{"compound": "Co-Ni-Cu-Al compound CoNiCu2Al6", "space_group": "P3m1", "system": "(11-20) surface plane, 8.1 Å film", "method": "LDA", "remark": "doubtful", "DOS within ~0.2 eV of EF [states/eV per atom]": 0.409}
{"compound": "sphalerite-type cadmium telluride", "system": "(110) surface plane, 9.2 Å film", "method": "GGA-PBEsol", "electron affinity χ [eV]": 3.8, "experiment": "CdTe (F-43m): electron affinity 4.28 eV"}
{"compound": "yttrium titanium silicide YTiSi", "space_group": "P4/nmm", "system": "(100) surface plane, 4.0 Å film", "method": "GGA-PBE", "remark": "doubtful", "net magnetic moment μ [μ_B/atom]": 0.4}
{"compound": "Ga1 In1 N1 Sb1", "space_group": "R3m", "system": "(11-20) surface plane, 9.7 Å film", "method": "PW91", "vacuum work function [eV]": 4.2}
{"compound": "HfZrCN", "space_group": "R3m", "system": "neutral N vacancy, 28-atom cell, from the pure elements", "method": "GGA-PBEsol", "E_form [eV]": 3.3}
{"compound": "Na2LiF3", "space_group": "P-3m1", "system": "(10-10) surface, 5.5 Å film", "method": "PET-MAD-S 1.6+D3(BJ) (machine-learned potential)", "surface formation energy [J/m2]": 0.9}
{"compound": "C1 Cs1 N1 S1", "space_group": "Pnma", "system": "(100) surface plane, 11.9 Å film", "method": "GGA-PBEsol", "calculated smallest direct gap [eV]": 4.295}
{"compound": "Mg-Pb compound MgPb", "space_group": "Pmma", "system": "(100) surface plane, 16.0 Å film", "method": "GGA-PBE", "remark": "doubtful: the cells may differ in a second way, such as a distortion that only some of them made, so their differences needn't come from the stated change", "vacuum work function [eV]": 3.8}
{"compound": "vanadium niobium telluride V2NbTe6", "space_group": "C2/m", "method": "GGA-PBEsol", "DOS within ~0.4 eV of EF [states/eV per atom]": 0.530}
{"compound": "lutetium nickel borocarbide", "space_group": "I4/mmm", "method": "LDA", "DOS within ~0.4 eV of EF [states/eV per atom]": 0.378}
{"compound": "cadmium selenate", "space_group": "Cmcm", "method": "MACE-MPA-0 (machine-learned potential)", "volume [Å^3/atom]": 15}
{"compound": "Al4 Ga2 In1 P8 Sc1", "space_group": "Pm", "method": "PET-OMat-S+D3(BJ) (machine-learned potential)", "formation energy from the elements [eV/atom]": -0.5}